{"formula": "Si3N4", "case": "film, in (0001) orientation,, ~7 Å thick, outermost N replaced by As", "xc": "PBE", "CBM depth below vacuum [eV]": 4.10}
{"formula": "AgP2BiSe6", "sg": "R-3", "case": "sheet, 1 layer", "xc": "PBE0@PBE", "remark": "doubtful: the k-mesh, or the interpolation on it, may be too coarse", "calculated VBM–CBM gap [eV]": 3.23, "experiment": "bulk AgP2BiSe6 (R-3): band gap 1.4 eV (powder, 295 K, diffuse reflectance)"}
{"formula": "Co2CrSi(110) slab", "sg": "Fm-3m", "case": "d_slab = 5.9 Å", "xc": "PBEsol", "magnetic moment per atom [μB/atom]": 0.56}
{"formula": "Ga10SbP7As2", "sg": "Pm", "xc": "PBEsol", "mean nearest-neighbour (NN) distance of phosphorus for a coordination number of 4 [Å]": 2.377, "mean nearest-neighbour (NN) distance of antimony for a coordination number of 4 [Å]": 2.550}
{"formula": "sinoite (Si2N2O)", "case": "neutral vacant silicon site (VSi), simulation box of 30 atoms", "xc": "r²SCAN", "net magnetic moment of the simulation cell (spin only) [μ_B]": 4, "largest local magnetic moment (spin contribution) [μ_B]": 0.642}
{"formula": "ScGa2Al3N6", "sg": "Cm", "case": "neutral Ga vacancy (site 1 of 2), 36-atom cell, from the pure elements", "xc": "PBEsol", "E_f [eV]": 7.60}
{"formula": "ReMo2WS8", "sg": "Pmm2", "case": "neutral tungsten-on-molybdenum antisite defect (WMo) (site 2 of 2), 24-atom cell, chemical potentials of the pure elements", "xc": "PET-OMat-S (machine-learned potential)", "remark": "doubtful: it includes the strain energy of another functional's geometry", "E_f [eV]": 0.34}
{"formula": "Li3CsS2", "sg": "P-3m1", "xc": "r²SCAN", "unit-cell parameter a [Å]": 5.924}
{"formula": "high-temperature LaBO3", "xc": "PW91", "calculated VBM–CBM gap [eV]": 4.18}
{"formula": "Sn2Cr(0001) slab", "sg": "P6_222", "case": "d_slab = 12.4 Å", "xc": "PBEsol", "mean density of states in a window of roughly ±0.2 eV centred on EF [states/eV per atom]": 0.784, "spin polarisation near the Fermi level [%]": 7.83, "largest local magnetic moment (spin contribution) [μ_B]": 3.155}
{"formula": "In8Cu2AuAg", "sg": "P422", "xc": "SevenNet-0 (machine-learned potential)", "volume per atom [A^3/atom]": 21.9}
{"formula": "Sn3Ge3N8", "sg": "P-6", "xc": "MACE-MPA-0 (machine-learned potential)", "elastic stiffness constant C44 [GPa]": 38.69}
{"formula": "Ru2CaSrO6", "sg": "I-42m", "xc": "MACE-MPA-0 (machine-learned potential)", "volume per atom [A^3/atom]": 12.2}
{"formula": "ZrHfCN", "sg": "Pmn2_1", "xc": "MACE-MPA-0 (machine-learned potential)", "lowest zone-centre optic mode frequency (negative when imaginary) [cm^-1]": 124.5}
{"formula": "zinc-blende GaP", "sg": "F-43m", "case": "Pb substituting for Ga, 1 in 16", "xc": "PBEsol", "remark": "doubtful", "net magnetic moment of the simulation cell (spin only) [μ_B]": 0.000, "largest local magnetic moment (spin contribution) [μ_B]": 0.000}
{"formula": "Sn3S4Se2", "sg": "C2/m", "case": "isolated sheet, thickness 1 layer", "xc": "PBE+D3(BJ)", "ionisation energy [eV]": 6.15}
{"formula": "Co2Fe", "sg": "P-3m1", "xc": "PBE", "magnetic moment per atom [μB/atom]": 1.95}
{"formula": "Mo5Nb(010) slab", "sg": "Cmmm", "case": "d_slab = 6.7 Å", "xc": "PBEsol", "mean density of states in a window of roughly ±0.2 eV centred on EF [states/eV per atom]": 0.963}
{"formula": "TiSiO4(110) slab", "sg": "I4_1md", "case": "d_slab = 4.4 Å", "xc": "PBE", "ionisation energy [eV]": 8.03}
{"formula": "Bi4Te3Se3", "case": "neutral vacant tellurium site (VTe) (3-fold site) in a sheet, simulation box of 20 atoms", "xc": "r²SCAN", "remark": "doubtful", "ionisation energy [eV]": 5.22}
{"formula": "AuNiMn2(110) slab", "sg": "P4/mmm", "case": "d_slab = 8.3 Å", "xc": "PBE", "remark": "doubtful", "spin polarisation near the Fermi level [%]": -41.20}
{"formula": "MoReS3Te", "sg": "P3m1", "case": "neutral Te interstitial, 24-atom cell", "xc": "PBE+D3(BJ)", "mean density of states in a window of roughly ±0.4 eV centred on EF [states/eV per atom]": 0.227}
{"formula": "vacancy-ordered double perovskite Cs2TeCl6(111) slab", "case": "d_slab = 6.0 Å", "xc": "r²SCAN", "CBM depth below vacuum [eV]": 3.19}
{"formula": "MnP-type NiSi", "sg": "Pnma", "case": "(100) surface, 10.2 Å film", "xc": "PBE", "mean density of states in a window of roughly ±0.2 eV centred on EF [states/eV per atom]": 0.410}
{"formula": "α-HGaO2", "sg": "Pnma", "case": "(010) surface, 4.5 Å film", "xc": "HSE06@PBE", "CBM depth below vacuum [eV]": 5.29}
{"formula": "spinel FeCr2S4", "sg": "Fd-3m", "case": "neutral Fe vacancy, 28-atom cell", "xc": "r²SCAN", "average outward displacement of the defect's nearest neighbors [Å]": 0.017, "max. displacement of host atoms [Å]": 0.070}
{"formula": "Zn6CdO7", "sg": "C2/m", "xc": "HSE06", "calculated largest energy gap near the Fermi level [eV]": 2.052, "calculated E_LUMO − E_HOMO [eV]": 2.052}
{"formula": "Sc2AlInN4", "sg": "Pmm2", "xc": "HSEsol", "remark": "doubtful: it includes the strain energy of another functional's geometry", "energy relative to the composition-weighted average of ScInN2 and ScAlN2 in their Pmmn forms [meV per atom]": 65.84}
{"formula": "Al2InMgSi2(100) slab", "sg": "Pmn2_1", "case": "d_slab = 7.9 Å", "xc": "PBE", "work function Φ [eV]": 4.14}
{"formula": "rock-salt ScN", "sg": "Fm-3m", "xc": "PBEsol", "incompressibility [GPa]": 214, "experiment": "bulk modulus 221 GPa (powder, synchrotron XRD in a diamond anvil cell to 53.9 GPa)"}
{"formula": "CoP", "case": "film, in (001) orientation,, approximately 11 Å thick", "xc": "PBEsol", "calculated VBM–CBM gap [eV]": 0.00}
{"formula": "Sn4CuAu3(100) slab", "sg": "C2/m", "case": "d_slab = 16.1 Å", "xc": "PBEsol", "calculated VBM–CBM gap [eV]": 0.00}